Benchmark for Li2RhF6 (P42/mnm)

Volume
- calculated, GGA-PBE: 11.36 Å³/atom
- calculated, r2SCAN meta-GGA: 10.67 Å³/atom
- expt.: 10.83 Å³/atom (diffraction)